DFT results

AlScP2 [P-4m2, No. 115] by GGA-PBEsol -> minimum optical phonon frequency ω_min at the Γ point (imaginary modes negative) 91.73 cm^-1
AlGa2N3 [P3m1, No. 156], (0001) biaxial strain, ε = +1% by PET-OMAD-S (machine-learned potential) -> volume 11 Å^3/atom
fluorite-type LuH2 [Fm-3m], +1.5% biaxial strain in the (001) plane by GGA-PBEsol -> electronic DOS in a window of about ±0.2 eV centered on the Fermi energy 0.194 states/eV per atom, mean carrier speed at the Fermi energy 7.147 10⁵ m/s, unscreened plasma energy averaged over polarisation directions 5.088 eV, intraband plasma frequency ωp (E ∥ ab) 5.111 eV, intraband plasma frequency ωp (E ∥ c) 5.043 eV, ρ × λ (directional average) 13.89 10⁻¹⁶ Ω m²
chalcopyrite-type LiPN2 by GGA-PBEsol -> unit cell dimension a 4.527 angstrom, cell parameter along the c axis 7.257 angstrom, density 2.945 g/cm³, average distance from each atom to its closest neighbor 1.752 angstrom, shortest Li–neighbor distance in the first coordination shell 2.081 angstrom, longest Li bond length in the first coordination shell 2.081 angstrom; vs experiment: a = 4.575, c = 7.118 Å (quoted from Schnick and Luecke)
MoNb2CN2 [P-6m2, No. 187] by GGA-PBEsol -> bulk modulus B 333 GPa
LiBC [P63/mmc, No. 194], pressure: 3 GPa by GGA-PBEsol -> theoretical energy gap 0.8 eV
C15 Zn2Hf, (001) biaxial strain, ε = -0.8% by GGA-PBEsol -> electronic DOS in a window of about ±0.2 eV centered on the Fermi energy 1.118 states/eV per atom, unscreened plasma energy averaged over polarisation directions 3.891 eV, intraband plasma frequency ωp (E ∥ ab) 3.763 eV, intraband plasma frequency ωp (E ∥ c) 4.135 eV, ρ × λ (directional average) 9.762 10⁻¹⁶ Ω m², basal-plane ρλ 10.53 10⁻¹⁶ Ω m²
CuPt [P63/mmc, No. 194] by r²SCAN -> formation enthalpy 0.3 eV per atom
AlInN2 [R-3m] by GGA-PBEsol (remark: without LO-TO splitting) -> maximum zone-center phonon frequency (no LO-TO splitting) 674 cm^-1
2H-SnS2, (0001) biaxial strain, ε = -2% by HSEsol -> theoretical energy gap 2.1 eV; vs experiment: SnS2 (P-3m1): band gap 2.22 eV (single crystal, n-type, grown by chlorine vapor transport)
rock-salt TaC [Fm-3m], +1.6% biaxial strain in the (001) plane, other dimensions held by MACE-MPA-0 (machine-learned potential) -> strain energy Es 15.86 meV/atom, ⟨σ∥⟩ (tension positive) 13.57 GPa
HT-CoLiO2, (0001) biaxial strain, ε = -0.75% by GGA-PBEsol -> unit cell dimension a 2.794 angstrom, cell parameter along the c axis 13.87 angstrom, density 5.200 g/cm³, average distance from each atom to its closest neighbor 1.945 angstrom, shortest Co–neighbor distance in the first coordination shell 1.902 angstrom, longest Co bond length in the first coordination shell 1.902 angstrom; vs experiment: unstrained CoLiO2 (α-NaFeO2 type, R-3m): a = 2.814, c = 14.052 Å, density 5.16 g/cm³
B2 ZrRu [Pm-3m, No. 221] by GGA-PBEsol -> density 9.449 g/cm³, average distance from each atom to its closest neighbor 2.800 angstrom, unit cell dimension a 3.233 angstrom, mean Zr-site bond distance (CN = 8) 2.800 angstrom; vs experiment: a = 3.253 Å (diffraction)
Ti3Sb [Pm-3n, No. 223] by PET-OMAD-S (machine-learned potential) (remark: without LO-TO splitting) -> maximum zone-center phonon frequency (no LO-TO splitting) 273 cm^-1
rutile SnO2 [P42/mnm, No. 136], (001) biaxial strain, ε = -4.5% by r2SCAN+D3(BJ) -> theoretical energy gap 2.3 eV; vs experiment: SnO2 (P42/mnm): band gap 3.6 eV (n-type)
TaWMoAl [F-43m] by r²SCAN (remark: without LO-TO splitting) -> maximum zone-center phonon frequency (no LO-TO splitting) 323 cm^-1
PbAl [P4/mmm, No. 123] by EAM (force field) (remark: doubtful: the cell and its end members may not have kept one structure) -> mixing enthalpy (reference states: Pb and Al, both in space group Fm-3m) 234.5 meV/atom
NaCl-type SrS by LAK -> theoretical energy gap 3.2 eV; vs experiment: band gap 4.1 eV
cubic AlSb, +5.4% [001]/[110] shear strain by PBEsol on HSE06 bands + spin-orbit coupling -> spherically averaged electron mobility μn (300 K) 302.9 cm²/Vs, 300 K hole mobility μp, avg. over crystal directions 1127 cm²/Vs; vs experiment: unstrained AlSb (ZnS type, F-43m): electron mobility 200 cm²/(V s); unstrained AlSb (cubic, F-43m): hole mobility 420 cm²/(V s) (300 K)
Al3PAs2 [P3m1, No. 156], (10-10) biaxial strain, ε = +2% by DFT-LDA -> average electron effective mass 0.34 m₀
NbHfC2 [P4/mmm, No. 123] by GGA-PBE -> bulk modulus B 271 GPa
wurtzite BP [P63mc] by GFN1-xTB (tight binding) -> average electron effective mass 0.54 m₀; vs experiment: BP (zincblende, F-43m): electron mass 0.67 m_e (300 K)
Al2LaGe2 [P-3m1, No. 164], ε_[0001] = +1%, uniaxial by MACE-MPA-0 (machine-learned potential) -> volume 23 Å^3/atom; vs experiment: unstrained Al2LaGe2 (P-3m1): volume 22.43 Å³/atom (diffraction)
Ni2CaP2 [I4/mmm, No. 139] by GGA-PBEsol -> volume 14 Å^3/atom